compound, symmetry, case, method, remark, volume [Å³/atom], measured
AuAgZn₂, Fm3̄m, -, r²SCAN, -, 16, volume = 15.60 Å³/atom (diffraction)
CaRuC, P4/nmm, at 6 GPa, PET-OMat-S (machine-learned potential), -, 17, -
B2 VRu, -, started as CsCl type, mBEEF, -, 13, volume = 13.37 Å³/atom (diffraction)
In₃GaP₂As₂, Amm2, -, GGA-PBEsol, -, 25, -
NbAs₂ (niobium diarsenide), C2/m, -2% biaxial strain in the (100) plane, SOGGA, -, 17, "unstrained NbAs2 (C2/m): volume = 18.01 Å³/atom (295 K, diffraction)"
LuYTl₆, P4/mmm, -, r²SCAN, -, 26, -
NbCu₃, Pm3̄m, -, MACE-MPA-0 (machine-learned potential), -, 14, -
α′-Ag₃In, -, +3.6% uniaxial strain along [111], PET-OMat-S (machine-learned potential), -, 19, unstrained Ag3In (Pm-3m): volume = 17.79 Å³/atom (diffraction)
C9H7P3, P-1, -, r²SCAN+D3(BJ), -, 13, -
FeSi-type PtAl, -, +1% uniaxial strain along [110], r²SCAN, -, 15, -
CsScH₂P₂O₈, P2₁/c, -, GGA-PBEsol, -, 13, "volume = 12.88 Å³/atom (295 K, diffraction)"
Hg2ZnTe3, P-3m1, -, LAK, -, 29, -
Sc₄RhCo₂Mg, R3̄m, -, GGA-PBEsol, -, 16, -
Mg₂Pd₆B, Fm3̄m, -, mBEEF, -, 14, -
Sr4PBiS, I4mm, at 3 GPa, HSE, -, 33, -
Sc₅P₄Se, Immm, -, r²SCAN, -, 19, -
vacancy-ordered double perovskite rubidium hexachloroplatinate, -, +0.5% biaxial strain in the (001) plane, r²SCAN, -, 28, unstrained Rb2PtCl6 (Fm-3m): volume = 26.81 Å³/atom (diffraction)
InSnO₃, P3̄1m, -1.6% biaxial strain in the (0001) plane, PBEsol+D3, -, 17, -
Pd₅Cu, P4/mmm, -, TM, -, 14, -
V2W3O12, Pbcn, -, r²SCAN+D3(BJ)-ATM, -, 16, -
C₁₈H₁₂, C2/c, at 1 GPa, r²SCAN+D3(BJ), -, 9, "C18H12 (C2/c) at ambient pressure: volume = 9.49 Å³/atom (125 K, diffraction)"
V₃WC₄, P4/mmm, -, MACE-MPA-0 (machine-learned potential), -, 9, -
C₃I₃As₃, R3̄c, at 3 GPa, rVV10, -, 26, -
AuSbTe2, Cmmm, -, vdW-DF3-opt1, -, 27, -
Ti3CoBi, P21/m, -, HSE, -, 18, -
C16H11IS, P1, -, HSE06+D3, -, 12, -
Fe₅In₂Si, Fmmm, -, PET-OMat-S (machine-learned potential), not the ground state, 14, -
LaLi₃Al₂, P6/mmm, -0.5% uniaxial strain along [11-20], r²SCAN, -, 22, -
Nb₃Ru₂Mo₃, Immm, -, MACE-MPA-0 (machine-learned potential), -, 16, -
C₄H₃F₂N, Pbca, at 1 GPa, rVV10, -, 9, "C4H3F2N (Pbca) at ambient pressure: volume = 10.40 Å³/atom (120 K, diffraction)"
fcc Ar, Fm-3m, -, HSE06+D3, -, 43, -
SnGe₄Si, P3m1, -, GGA-PBEsol, -, 24, -